LDA gives h-boron nitride in P63/mmc a theoretical minimum direct band gap of 3.244 eV. Experimentally, BN (hexagonal (layered), P63/mmc) has a smallest direct gap of 6.42 eV (film, 300 K, photocurrent excitation spectroscopy).

LDA gives NbWMo2S8 in P-6m2 (remark: doubtful: it includes the strain energy of another functional's geometry) a ΔEf of -1.08 eV per atom.

rev-vdW-DF2 gives ordered CdS0.5Se0.5 in P4/nmm (remark: doubtful) a DOS within ~0.2 eV of EF of 0.120 states/eV per atom.

r2SCAN+D3(BJ) gives chalcopyrite AgInS2 in I-42d an elastic modulus C33 of 71.10 GPa, an elastic modulus C44 of 19.35 GPa, a polycrystalline Poisson's ratio ν (Hill average) of 0.396, a polycrystalline longitudinal sound velocity of 4.049 km s⁻¹, a polycrystalline shear wave velocity of 1.683 km s⁻¹ and a θD^el of 195.9 K. Experimentally, it has a Debye temperature of 201 K (chalcopyrite).

PET-OMat-S+D3(BJ) (machine-learned potential) gives HgZnNCl in P3m1 (remark: without LO-TO splitting) a top zone-centre optical mode of 558 cm⁻¹.

MACE-MPA-0 (machine-learned potential) gives GST-124 (GeSb2Te4) in R3m (remark: doubtful: it includes the strain energy of another functional's geometry) a ΔEf of -0.14 eV per atom. When GeSb2Te4 (phase not stated) is measured, the formation enthalpy is -92 kJ/mol, or -0.136 eV/atom.

optB88-vdW gives CdIn2GeO6 in P-6m2 (remark: doubtful: it includes the strain energy of another functional's geometry) a ΔEf of -1.47 eV per atom.

PBEsol gives Li2InAlSe4 in I-4 an electron effective mass m* of 0.25 mₑ.

BLYP+D3 gives ordered In0.75Ga0.25Se0.5S0.5 in R3m (remark: doubtful: the k-points may have missed a band edge, or a crossing of bands) a theoretical energy gap of 0.40 eV.

LAK predicts that Ir3NiSi4 in R3 has a DOS within ~0.2 eV of EF of 0.265 states/eV per atom.

AM05 predicts that RuPdGe in P4/nmm (+3% equibiaxial strain in (001)) has a magnetic moment per atom of 0.00 μB/atom.

PET-OMat-S+D3(BJ) (machine-learned potential) predicts that BeZnSe2 in P3m1 ([0001]–[11-20] shear strain: +1.5%) (remark: without LO-TO splitting) has a top zone-centre optical mode of 518 cm⁻¹.